r²SCANh predicts that SrBe3O4 (P-62c) has a theoretical band gap of 5.48 eV. r²SCAN+D4 predicts that P2H3Br3 (P-1) has an average volume per atom of 21.4 Å3/atom. DFT-PBEsol gives CsTaB2O6 (Amm2) an average volume per atom of 14.6 Å3/atom. Experimentally, CsTaB2O6 (Pmn21) has a volume of 14.41 Å³/atom (diffraction). DFT-PBE predicts that Ba3Ti3O10 (P4/mmm) has a theoretical smallest direct gap of 1.74 eV. DFT-r2SCAN gives Eu2Pd2Cd (Immm) an average volume per atom of 23.9 Å3/atom. DFT-r2SCAN gives GdPt5 (P6/mmm) a shear modulus of 80 GPa and a Young's modulus E of 211 GPa. PBE0 gives ordered Rb0.5K0.5F2 (P4/nbm) a theoretical smallest direct gap of 5.30 eV, a volumetric mass density of 3.02 g/cm3 and a formation energy ΔE_cp relative to the most competing phases of 54 meV/atom. DFT-r2SCAN gives Zr4MoSi3 (I4/mcm) a shear modulus of 80 GPa and a Young's modulus E of 205 GPa. DFT-r2SCAN gives NiZrS2 (C2/m) a volumetric mass density of 5.22 g/cm3, a formation energy ΔE_cp relative to the most competing phases of 11 meV/atom, an E_coh per atom of 5.42 eV per atom and a total density of states (TDOS) at E_F of 0.07 per eV per atom. r²SCAN+rVV10 predicts that Ni2MnS3 (P-3m1) has a volumetric mass density of 4.78 g/cm3, a formation energy ΔE_cp relative to the most competing phases of 95 meV/atom, an E_coh per atom of 4.36 eV per atom and a total density of states (TDOS) at E_F of 0.49 per eV per atom. r²SCAN+rVV10 predicts that HBr2 (P-1) has a formation energy per atom of -0.17 eV per atom. r²SCAN+U+rVV10 gives TlVI3 (P6_3/mmc) a volumetric mass density of 5.96 g/cm3 and a formation energy ΔE_cp relative to the most competing phases of 62 meV/atom. DFT-r2SCAN gives MnCoAl2 (P4/mmm) a maximum on-site magnetic moment of 2.90 μB, a volume magnetization μ_0M of 0.60 T, a spin polarization ratio at the Fermi energy (absolute value) of 10 % and an energy of the lowest non-ferromagnetic order relative to the ferromagnetic state of 58 meV per magnetic atom. r²SCAN+rVV10 predicts that half-Heusler ErNiSb has a volumetric mass density of 9.48 g/cm3 and a formation energy ΔE_cp relative to the most competing phases of -118 meV/atom. a learned potential, which relaxed it where DFT didn't gives Rb4CrP2I2 (C2/m) a V (MLIP-relaxed) of 39.75 Å3/atom, a formation energy after relaxation with a machine-learned potential only of -0.926 eV per atom and an energy above hull after MLIP-only relaxation of 70 meV/atom. DFT-HSE06 predicts that ZrRhBi (F-43m) has a theoretical band gap of 1.35 eV. r²SCAN+rVV10 predicts that Cs2OsBrClF4 (Fmm2) has a net spin moment of 0.00 μ_B/atom. DFT-r2SCAN gives HfRuTe (F-43m) an average volume per atom of 20.5 Å3/atom. DFT-r2SCAN predicts that W11Mo2C13 (P-6m2) has a formation energy per atom of -0.17 eV per atom. r²SCANh predicts that KLi3TiS4 (P-43m) has an average volume per atom of 25.4 Å3/atom. DFT-PBE predicts that GaHf4Se4S4 (F-43m) has a net spin moment of 0.00 μ_B/atom. DFT-PBE predicts that CsSn2Cl5 (I4/mcm) has a volumetric mass density of 3.43 g/cm3, a formation energy ΔE_cp relative to the most competing phases of -7 meV/atom and an E_coh per atom of 3.11 eV per atom. DFT-PBE predicts that GdPt9 (R-3m) has a B_0 of 195 GPa. DFT-r2SCAN gives CaNi3ZnAl (P2/m) an average volume per atom of 14.7 Å3/atom. HSEsol gives lead bromide chloride (PbBrCl) (Pnma) a theoretical band gap of 4.29 eV. r²SCAN+rVV10 gives CuMg2AlSe4 (Pmn2_1) a theoretical band gap of 2.02 eV. rev-vdW-DF2 predicts that plumbous oxide (PbO) (Pmn2_1) has a volumetric mass density of 9.60 g/cm3 and a formation energy ΔE_cp relative to the most competing phases of 25 meV/atom. As measured, PbO (litharge, P4/nmm) has a density of 9.14 g/cm³ (printed as specific gravity). r²SCAN+U gives Fe3O5 (Cmcm) a maximum on-site magnetic moment of 3.87 μB, a volume magnetization μ_0M of 0.00 T, a spin polarization ratio at the Fermi energy (absolute value) of 0.0 % and an energy of the lowest non-ferromagnetic order relative to the ferromagnetic state of -131.9 meV per magnetic atom. DFT-r2SCAN gives beta-molybdenum diboride (R-3m) an average volume per atom of 9.1 Å3/atom. As measured, MoB2 (P6/mmm) has a volume of 8.36 Å³/atom (diffraction). DFT-r2SCAN gives lithium metatitanate (Li2TiO3) (Immm) a theoretical smallest direct gap of 2.83 eV. rev-vdW-DF2 gives CsAs4O6F (P1) a volumetric mass density of 4.02 g/cm3 and a formation energy ΔE_cp relative to the most competing phases of 40 meV/atom. DFT-r2SCAN gives Al2Si3O8F2 (P1) a formation energy per atom of -3.23 eV per atom.